Formula; Symmetry; Functional; V/N [Å³ per atom]; experimental value
trigonal Hf₂Sn₂N; P3̄m1, trigonal; DFT-r2SCAN; 20.2; -
cubic PaVSiO₇; P2₁3, cubic; DFT-r2SCAN; 18.4; -
orthorhombic ScSeBr; Pmmn, orthorhombic; r2SCAN+rVV10; 26.7; -
orthorhombic Mg₂MnN₂; Immm, orthorhombic; r2SCAN+rVV10; 11.3; -
monoclinic CsMg₄B₃N₆; P2₁/c, monoclinic; DFT-r2SCAN; 16.0; -
monoclinic Rb₂BeSiTe₂Se₂; C2/c, monoclinic; r2SCAN+rVV10; 30.8; -
cubic IrPtSi; F4̄3m, cubic; DFT-r2SCAN; 14.9; -
rhombohedral SrMn₄(PO₄)₆; R3̄, rhombohedral; r2SCAN+U; 11.8; -
Cs2CaCl4; Pnma; DFT-r2SCAN; 39.4; -
monoclinic Ca₂WTeO₈; P2/c, monoclinic; DFT-r2SCAN; 13.7; -
orthorhombic HfNi₂Pt; Cmcm, orthorhombic; DFT-r2SCAN; 13.8; -
trigonal Fe₂Si (diiron silicide); P3̄m1, trigonal; DFT-r2SCAN; 11.1; -
Ta8Zn3; C2/m; DFT-r2SCAN; 17.1; -
tetragonal Li₃NdOSe₂; P4/nmm, tetragonal; r2SCAN+rVV10; 17.7; -
FeGa(AsO4)2; I-4; r2SCAN+U; 16.9; -
orthorhombic Hf₂TiTa₂OsAu₂; Pmma, orthorhombic; DFT-PBEsol; 17.4; -
trigonal Zr₁₅WN₁₆; P3̄m1, trigonal; DFT-r2SCAN; 11.9; -
rhombohedral ScCo₁₆Si₁₅; R3, rhombohedral; DFT-r2SCAN; 10.8; -
monoclinic Cd₇Zn₂₄AlPTe₃₁; Cm, monoclinic; HSEsol; 28.9; -
trigonal Pt₄CuAu₄Hg₃; P3m1, trigonal; DFT-r2SCAN; 17.0; -
Sr2Ag2SeSF2; Pmma; r2SCAN+rVV10; 19.1; -
cubic Ag₂Ta₂O₇; Fd3̄m, cubic; DFT-r2SCAN; 12.8; -
orthorhombic SmPt₂Ge; Pnma, orthorhombic; DFT (LDA); 17.9; -
hexagonal LiTaO₂; P6₃/mmc, hexagonal; r2SCAN+rVV10; 9.6; -
rhombohedral VO (vanadium monoxide); R3̄, rhombohedral; DFT-r2SCAN; 10.1; VO (Fm-3m): volume 8.74 Å³/atom (diffraction)
trigonal Mg₆Sc₂O₉; P3̄1m, trigonal; DFT-r2SCAN; 10.2; -
BaCa7Mn15BeP16; P3m1; DFT-r2SCAN; 19.7; -
monoclinic PtBr₂F₂; P2₁/c, monoclinic; rev-vdW-DF2; 20.1; -
niccolite (nickel arsenide); -; DFT-r2SCAN; 14.1; volume 14.07 Å³/atom (diffraction)
monoclinic K₅LaBi₄Te₁₀; C2/m, monoclinic; r2SCAN+rVV10; 36.8; -
trigonal SrMg₂N₂; P3̄m1, trigonal; DFT-r2SCAN; 14.3; -
cubic K₄Li₂₅; I4̄3m, cubic; DFT-r2SCAN; 27.6; -